Simulation summary

Calculations on CaTiO2Cl2 (Pmm2) with PBE+D3(BJ) (remark: without LO-TO splitting) yield a highest phonon wavenumber at q = 0 (without LO–TO splitting) of 563 cm⁻¹. With PBEsol, we obtain for B2S2Te (I4_1md) (pressure: 3 GPa) an average electron effective mass of 0.90 mₑ. With PBE, we obtain for YAlN2 (R-3m) a c13 of 86.54 GPa, a c33 of 403.9 GPa and a c44 of 97.81 GPa. Calculations on ZrTi2N3 (Immm) ((001)-plane biaxial strain: +1%, cell clamped out of plane) with r2SCAN yield a DOS within ~0.2 eV of E_F of 0.424 states/eV per atom, an elastic strain energy of 4.144 meV atom⁻¹ and a mean biaxial stress (tension positive) of 6.448 GPa. With PET-OMat-S (machine-learned potential), we obtain for a two-dimensional structure of SiV2MoO10 (uniaxially strained in-plane by +0.75%, normal to a shortest lattice vector) an elastic strain energy of 0.132 meV atom⁻¹ and a σ_2D (uniaxial, tensile positive) of 0.229 N/m. Calculations on zinc-blende CdS (F-43m) with r2SCAN+D4 yield a static k value of 9. Experimentally, CdS (hexagonal, P63mc) has a static permittivity of 8.9 (single crystal). With PBEsol, we obtain for NaO3Cl (P2_1/m) an E_form of -0.8 eV per atom. In experiments on NaO3Cl (P213), the formation enthalpy is -366 kJ/mol (at 298 K, from a table of selected values). Calculations on α-quartz GeO2 with MACE-MPA-0 (machine-learned potential) yield an energy difference ΔE with respect to the I-4m2 phase of 0.29 meV atom⁻¹. With PBE, we obtain for BaMgC2O6 (R-3m) (initial space group R32) a V/N of 13 Å3/atom. Experiment gives it a volume of 12.21 Å³/atom (diffraction). Calculations on WMoSe2Te2 (P2_1/m) (+1.6% (001) biaxial strain) with PBE+D3(BJ) yield a V/N of 23 Å3/atom. With MACE-MPA-0 (machine-learned potential), we obtain for FeMn2Ni (P4/mmm) a lowest optical phonon frequency at Γ (imaginary shown as negative) of 155.9 cm⁻¹. With r2SCAN, we obtain for Ba3PbHf2O9 (P4/mmm) (remark: without LO-TO splitting) a highest phonon wavenumber at q = 0 (without LO–TO splitting) of 727 cm⁻¹. Calculations on Ti2IrPdSi4 (Pm) with LAK yield a DOS within ~0.2 eV of E_F of 0.465 states/eV per atom. Calculations on SrSnF4 (P4/nmm) with LDA (remark: doubtful: it includes the strain energy of another functional's geometry) yield an E_form of -3.3 eV per atom. With PBE, we obtain for ScCuF4 (R-3m) an E_form of -2.8 eV per atom. Calculations on Ge2In2O5 (P-3m1) with rev-vdW-DF2 yield an average electron effective mass of 0.18 mₑ. With PBEsol, we obtain for Li3PS4 (I-42m) (uniaxial strain ε = +2% along [110]) an elastic strain energy of 0.603 meV atom⁻¹ and a uniaxial stress (tension positive) of 0.494 GPa. Calculations on TiVSi2 (Pmm2) (+1.2% biaxial strain in the (010) plane) with r2SCAN yield a maximum distance from V to its first-shell neighbors of 2.877 angstrom and a (010) out-of-plane strain of -1.196 %. With vdW-DF-C09, we obtain for Y2Al5BN8 (P3m1) (pressure: 9 GPa) a calculated energy band gap of 1.7 eV. Calculations on PtSSe (P-3m1) (P-3m1-ordered, unlike-pair fraction 12%) with LDA (remark: doubtful) yield a DOS within ~0.4 eV of E_F of 0.221 states/eV per atom. Calculations on HfGeO4 (Cmmm) ((001)-plane biaxial strain: +2%, cell clamped out of plane) with LAK yield a calculated direct gap E_g,dir of 2.306 eV. Calculations on CdGePb2O4 (I4mm) with LDA (remark: doubtful: it includes the strain energy of another functional's geometry) yield an E_form of -1.2 eV per atom. Calculations on 2H-MoS2 (P63/mmc) (at 0.5 GPa) with HSE06@PBE yield a calculated direct gap E_g,dir of 2.236 eV. Calculations on CoPtSi4 (P4/mmm) with LDA yield a DOS within ~0.2 eV of E_F of 0.218 states/eV per atom. With PBEsol, we obtain for Ti2SiGe (P-6m2) (+1% (11-20) biaxial strain) a calculated energy band gap of 0.0 eV. Calculations on 8H-SiC with LDA yield a direction-averaged hole mass m_h (harmonic mean) of 0.654 mₑ. Experimentally, SiC (phase not stated) has a hole mass of 1 m_e. With PBEsol, we obtain for ScBi2GaO6 (R-3) ((0001)-plane biaxial strain: -3%, cell clamped out of plane) an average electron effective mass of 0.42 mₑ. With rev-vdW-DF2, we obtain for β-Pb3P2O8 (R-3m) (+1% biaxial strain in the (11-20) plane) (remark: doubtful) a direction-averaged hole mass m_h (harmonic mean) of 1.742 mₑ. With MACE-MPA-0 (machine-learned potential), we obtain for YCuOS (Pmm2) (remark: without LO-TO splitting) a highest phonon wavenumber at q = 0 (without LO–TO splitting) of 411 cm⁻¹. Calculations on Ba2NbZrO6 (P4/mmm) with PBEsol yield a DOS within ~0.2 eV of E_F of 0.217 states/eV per atom, a polycrystalline shear modulus in the Voigt-Reuss-Hill approximation of 96.49 GPa, an E_VRH of 244.1 GPa, a c11 of 340.2 GPa, a c12 of 89.51 GPa and a c13 of 91.74 GPa. Calculations on HfTi3Si3Ge (Pm) with PET-OMAD-S (machine-learned potential) yield a polycrystalline shear modulus in the Voigt-Reuss-Hill approximation of 86.92 GPa, an E_VRH of 216.3 GPa, a Poisson's ratio (Voigt–Reuss–Hill average) of 0.244, a longitudinal sound speed in the polycrystalline material of 6.304 km s⁻¹, a transverse acoustic velocity v_T in polycrystalline form of 3.666 km s⁻¹ and a θ_D from the mean sound velocity of 487.0 K. Calculations on ScIn2GaO6 (R3) with SevenNet-l3i5+D3(BJ) (machine-learned potential) yield an E_form of -2.2 eV per atom.